## AuTlI2 (C2/m)
r2SCAN meta-GGA results
lattice constant a: 9.440 Å
lattice constant b: 6.190 Å
lattice constant c: 6.376 Å
density: 6.441 g/cm³
mean distance to the nearest neighbour: 2.730 Å
β of the conventional cell: 115.0 °

## WLiNa2O3F3 (R3)
DFT (PBEsol) results
shear modulus (Hill average): 25.58 GPa
Young's modulus (Hill average): 65.54 GPa
elastic constant C11: 88.53 GPa
elastic constant C12: 31.41 GPa
elastic constant C13: 30.92 GPa
elastic constant C33: 85.79 GPa

## SnCa2GeP4 (I-4)
PET-MAD-S 1.6 (machine-learned potential) results
lowest optical phonon at the zone centre (negative if imaginary): 62.78 cm⁻¹

## cristobalite-type GaPO4 (C2221)
r2SCAN meta-GGA results
volume: 14.0 Å³/atom
measured: volume = 13.89 Å³/atom (diffraction)

## CdInLa2 (P4/mmm)
SCAN results
volume: 30.5 Å³/atom

## CuPt (Cmcm)
r2SCAN meta-GGA results
calculated band gap: 0.00 eV

## Mo2HfTi2 (R-3m)
r2SCAN meta-GGA results
resistivity at 300 K: 57.8 μΩ cm

## LuNaO2 (P63/mmc), at 6 GPa
WC results
calculated smallest direct gap: 3.722 eV

## ZrTiSe6 (Pm)
optB88-vdW results
formation energy: -1.00 eV/atom

## Cd3Mg2Te5 (R3m), -2% biaxial strain parallel to (10-10)
HSE06 hybrid DFT results
calculated band gap: 1.97 eV
measured: Cd0.6Mg0.4Te (alloy, F-43m): band gap = 2.35 eV (film, 5 K)

## Ir2RhAg (Pmm2)
PET-OMat-S (machine-learned potential) results
formation energy: 0.23 eV/atom

## Co4RhHf (F-43m)
DFT (PBEsol) results
elastic constant C44: 96.63 GPa
largest spin moment on one atom: 1.512 μB
Poisson's ratio (Hill average): 0.321
longitudinal speed of sound in a polycrystal: 5.498 km/s
transverse speed of sound in a polycrystal: 2.825 km/s
elastic Debye temperature: 406.9 K

## Hg2Zn4S5Se (R3m), -1% biaxial strain in the (0001) plane
PET-OMat-S (machine-learned potential) results
energy relative to the unstrained cell: 1.536 meV/atom
mean in-plane stress, positive in tension: -1.089 GPa

## Al2CuLiSe4 (I-42m)
WC results
formation energy: -0.82 eV/atom

## InNi2PdSb (P3m1), at 7.5 GPa
DFT (PBEsol) results
remark: without LO-TO splitting
highest zone-center phonon: 299 cm-1

## AlZr6In (P4/mmm)
r2SCAN meta-GGA results
resistivity at 300 K: 43.5 μΩ cm

## Y2TeS (P63/mmc)
WC results
density of states within about 0.2 eV of the Fermi level: 0.266 states/eV per atom

## Ba2SrSO6 (Fm-3m)
BLYP results
electron effective mass: 0.52 m_e

## RuZnCaSi2 (I-4m2)
HSE06 hybrid DFT results
formation energy: -0.46 eV/atom

## Rh2BaAs (R-3m)
HSE06 hybrid DFT results
lowest optical phonon at the zone centre (negative if imaginary): 49.51 cm⁻¹

## AlMo2 (P-3m1)
r2SCAN meta-GGA results
volume: 15.3 Å³/atom

## MnCuScGe2 (I-4m2), keeping the YCuMnGe2 lattice
DFT (PBEsol) results
magnetic moment: 0.62 μB/atom

## Sn2CuPdHf (I-4m2)
vdW-DF-cx results
remark: doubtful: the cell is unstable against strain in DFT
elastic constant C11: 111.1 GPa
elastic constant C12: 131.2 GPa
elastic constant C13: 107.3 GPa
elastic constant C33: 144.0 GPa
elastic constant C44: 30.38 GPa

## Cu6InAl (P-6m2)
DFT (PBEsol) results
formation energy: -0.08 eV/atom